{"formula": "BaMn2As2O", "sg": "P4/mmm", "case": "collinear up-up-down state", "xc": "hybrid DFT (HSE06)", "net spin moment [Bohr magnetons per atom]": 0.44}
{"formula": "1T-PdSe2", "sg": "P-3m1", "xc": "r2SCAN-L", "DOS near E_F (about ±0.2 eV) [states/eV per atom]": 0.400, "mean carrier speed at the Fermi energy [10⁵ m/s]": 4.631}
{"formula": "CrN", "sg": "I4/mmm", "case": "under biaxial strain of +1% in the (110) plane", "xc": "PBEsol+DMFT", "largest persistent d-electron local moment in the paramagnet [Bohr magnetons]": 2.782, "largest unscreened (instantaneous) d-shell local moment [Bohr magnetons]": 3.002}
{"formula": "RbKCu4Cl4I2", "sg": "Pm", "case": "+4.5% biaxial strain in (100), no Poisson relaxation", "xc": "DFT (r2SCAN)", "remark": "doubtful", "hole effective mass m_h* harmonically averaged over directions [m_0]": 5.779}
{"formula": "BaRu2AsP", "sg": "I4mm", "xc": "PET-OMAD-S (machine-learned potential)", "remark": "without LO-TO splitting", "ω_max(Γ) [cm-1]": 364}
{"formula": "PtN2", "sg": "Pa-3", "case": "-1% biaxial strain in the (111) plane", "xc": "DFT (LDA)", "remark": "doubtful", "effective mass of electrons [m_0]": 0.85}
{"formula": "SnZrS3Te", "sg": "P3m1", "xc": "hybrid DFT (HSE06)", "calculated electronic band gap [eV]": 0.00}
{"formula": "C2H9N4O4Sb", "sg": "Cc", "xc": "rVV10", "effective mass of electrons [m_0]": 1.86}
{"formula": "scheelite-type ZrGeO4", "case": "under biaxial strain of -1.5% in the (001) plane", "xc": "HSEsol", "calculated lowest direct band-gap energy E_dir [eV]": 6.082}
{"formula": "MnAuLi", "sg": "I4mm", "xc": "PET-OMat-S (machine-learned potential)", "lowest optical phonon frequency at Γ (imaginary shown as negative) [cm-1]": 149.2}
{"formula": "Hf2Se", "sg": "P63/mmc", "xc": "HSEsol", "DOS near E_F (about ±0.2 eV) [states/eV per atom]": 0.315}
{"formula": "Sc2TaC2", "sg": "C2/c", "case": "-3% biaxial strain in (001), no Poisson relaxation", "xc": "HISS+SOC", "calculated electronic band gap [eV]": 0.00}
{"formula": "FeWS2Se2", "sg": "C2/m", "xc": "hybrid DFT (HSE06)", "remark": "doubtful: it includes the strain energy of another functional's geometry", "heat of formation [eV/atom]": -0.33}
{"formula": "K2TaNbO6", "sg": "Cm", "xc": "DFT (r2SCAN)", "remark": "doubtful", "hole effective mass m_h* harmonically averaged over directions [m_0]": 1.548}
{"formula": "C18H4Cl4As4S4", "sg": "P-1", "case": "at p = 2 GPa", "xc": "r2SCAN+D3(BJ)", "V/N [Å³/atom]": 14.2}
{"formula": "La2Si2O7", "sg": "C2/m", "lab value": "La2Si2O7 (monoclinic, P21/c): density 4.85 g/cm³", "xc": "DFT (PBEsol)", "calculated density [g cm⁻³]": 4.594, "mean NN distance [Å]": 1.783, "a-axis length [Å]": 7.254, "lattice parameter b [Å]": 9.465, "unit-cell parameter c [Å]": 4.781, "conventional unit cell angle β [degrees]": 100.9}
{"formula": "Ga5Al3P8", "sg": "Amm2", "case": "-2% uniaxial strain along [001]", "xc": "MACE-MPA-0 (machine-learned potential)", "energy relative to the unstrained structure [meV per atom]": 1.919, "σ (uniaxial, tension positive) [GPa]": -1.436}
{"formula": "BaAu", "sg": "Pnma", "case": "uniaxially strained by +1.5% along [010]", "lab value": "unstrained BaAu (Pnma): volume 32.83 Å³/atom (diffraction)", "xc": "DFT (LDA)", "V/N [Å³/atom]": 30.8}
{"formula": "Pt2Si", "sg": "P-62m", "lab value": "Pt2Si (I4/mmm): volume 15.49 Å³/atom (diffraction)", "xc": "DFT (r2SCAN)", "V/N [Å³/atom]": 14.6}
{"formula": "Sb2STe2", "sg": "P2/m", "case": "-1% uniaxial strain along [010]", "xc": "r2SCAN+D3(BJ)", "median ħω of optical transitions [eV]": 1.858, "energy relative to the unstrained structure [meV per atom]": 0.601, "σ (uniaxial, tension positive) [GPa]": -0.644}
{"formula": "TiRuRhB", "sg": "F-43m", "xc": "DFT (r2SCAN)", "V/N [Å³/atom]": 12.1}
{"formula": "CuAl3As2Te2", "sg": "P-4m2", "xc": "DFT (LDA)", "hole effective mass m_h* harmonically averaged over directions [m_0]": 0.262}
{"formula": "MnFeCoNi5", "sg": "Amm2", "xc": "DFT (r2SCAN)", "heat of formation [eV/atom]": -0.15}
{"formula": "Au7Cu2", "sg": "C2/m", "xc": "EAM (force field)", "bulk modulus K [GPa]": 160}
{"formula": "SmYCo", "sg": "Immm", "case": "+1% biaxial strain in (100), no Poisson relaxation", "xc": "PBEsol+DMFT", "largest persistent d-electron local moment in the paramagnet [Bohr magnetons]": 0.167, "largest unscreened (instantaneous) d-shell local moment [Bohr magnetons]": 1.426, "m*/m_band": 1.158}
{"formula": "Na2PtO3", "sg": "C2/m", "lab value": "Na2PtO3 (C2/c): volume 11.23 Å³/atom (diffraction)", "xc": "DFT (PBEsol)", "V/N [Å³/atom]": 11.3}
{"formula": "B6As5Sb", "sg": "Cm", "case": "under biaxial strain of +1% in the (001) plane", "xc": "hybrid DFT (HSE06)", "calculated lowest direct band-gap energy E_dir [eV]": 1.712, "energy relative to the unstrained structure [meV per atom]": 2.752, "average in-plane stress (σ_xx + σ_yy)/2 (tensile > 0) [GPa]": 3.095}
{"formula": "CsFeSb", "sg": "P4/nmm", "case": "at p = 4 GPa", "xc": "mBEEF", "V/N [Å³/atom]": 28.2}
{"formula": "MoCoPt2", "sg": "P4/mmm", "xc": "PET-OMat-S (machine-learned potential)", "V/N [Å³/atom]": 14.3}
{"formula": "HfZrNi2Si4", "sg": "P4mm", "xc": "DFT (r2SCAN)", "a-axis length [Å]": 3.676, "unit-cell parameter c [Å]": 8.865, "calculated density [g cm⁻³]": 6.922, "mean NN distance [Å]": 2.484, "min. Zr–1NN distance [Å]": 2.784, "longest Zr–X distance (X = first-shell neighbor) [Å]": 2.985}
{"formula": "Zr2Ti2C3N", "sg": "R-3m", "xc": "hybrid DFT (HSE06)", "calculated electronic band gap [eV]": 0.00}
{"formula": "Cd2ZnS2Se", "sg": "Cmc21", "xc": "hybrid DFT (HSE06)", "calculated electronic band gap [eV]": 2.26}